Calculated properties

r2SCAN run on V5W3Re10Al2 in I4/mmm finished: shear modulus = 147 GPa, Young's modulus = 379 GPa
HSE06 run on silver(I) sulfide in Pn-3m finished: calculated least direct gap = 2.60 eV, calculated band gap with spin-orbit coupling = 2.49 eV, density = 5.10 g/cm³ [expt.: Ag2S (acanthite, III, monoclinic, P21/c): density = 7.248 g/cm³ (298 K, X-ray density); Ag2S (monoclinic, P21/c): band gap = 1.0 eV; Ag2S (α, monoclinic): band gap = 1.0 eV (298 K, approximate value)]
r2SCAN run on Nb5B6 in Cmmm, O_i finished: binding energy of one added O atom = -0.02 eV, volume that one added O atom takes up = 9.6 Å³
PBEsol run on TbPtSn in P-62m finished: volume = 21.2 Å³ per atom
r²SCAN+U run on Sm2AlCrO6 in P2_1/c finished: density = 7.24 g/cm³, energy above competing phases = 5 meV/atom
r²SCAN+rVV10 run on Li4CdTe3 in C2221, (100) surface finished: surface energy = 0.37 J/m²
r2SCAN run on BaCa7Cu8N8 in I-4m2 finished: volume = 15.7 Å³ per atom
DD-r²SCANH with spin-orbit coupling run on eulytine (bismuth orthosilicate) finished: calculated band gap = 5.82 eV [expt.: optical gap = 4.35 eV (single crystal, transmission cut-off wavelength)]